{"formula": "TlNbO3", "sg": "C2/m", "xc": "HSE06", "theoretical E_g [eV]": 3.55}
{"formula": "Li2BeF4", "sg": "P63", "xc": "r2SCAN", "theoretical E_g [eV]": 7.61}
{"formula": "BeCaH4", "sg": "I41/a, no. 88", "xc": "r2SCAN", "theoretical E_g [eV]": 3.33}
{"formula": "CdTe (cadmium telluride)", "xc": "r2SCAN+D4", "theoretical E_g [eV]": 1.20, "expt.": "band gap 1.45 eV (bulk)"}
{"formula": "Ba2LaBiO6", "sg": "Fm-3m", "xc": "DD-r2SCANH with spin-orbit coupling", "theoretical E_g [eV]": 4.57, "expt.": "Ba2LaBiO6 (C2/m): band gap 1.6 eV (optical absorption)"}
{"formula": "AuY3O6", "sg": "P-1, no. 2", "xc": "HSE06", "theoretical E_g [eV]": 3.60}
{"formula": "rock-salt LaTe", "sg": "Fm-3m", "xc": "vdW-DF3-opt2", "theoretical E_g [eV]": 0.00, "expt.": "band gap 0 eV (NaCl type, a metal, no gap)"}
{"formula": "Fe2Ca7O10", "sg": "R-3m, no. 166", "xc": "r2SCAN+U+rVV10", "theoretical E_g [eV]": 1.68}
{"formula": "MgPbF6", "sg": "R-3, no. 148", "xc": "HSE06", "theoretical E_g [eV]": 5.59}
{"formula": "Cl6O4F8", "sg": "P-1, no. 2", "xc": "r2SCAN", "theoretical E_g [eV]": 2.36}
{"formula": "PtK2Rb2H4", "sg": "I4/mmm, no. 139", "xc": "HSE06", "theoretical E_g [eV]": 1.80}
{"formula": "Lu2S3 (lutetium(III) sulfide)", "sg": "Pnma, no. 62", "xc": "HSE06", "theoretical E_g [eV]": 1.51, "expt.": "Lu2S3 (R-3c): band gap 3.2 eV"}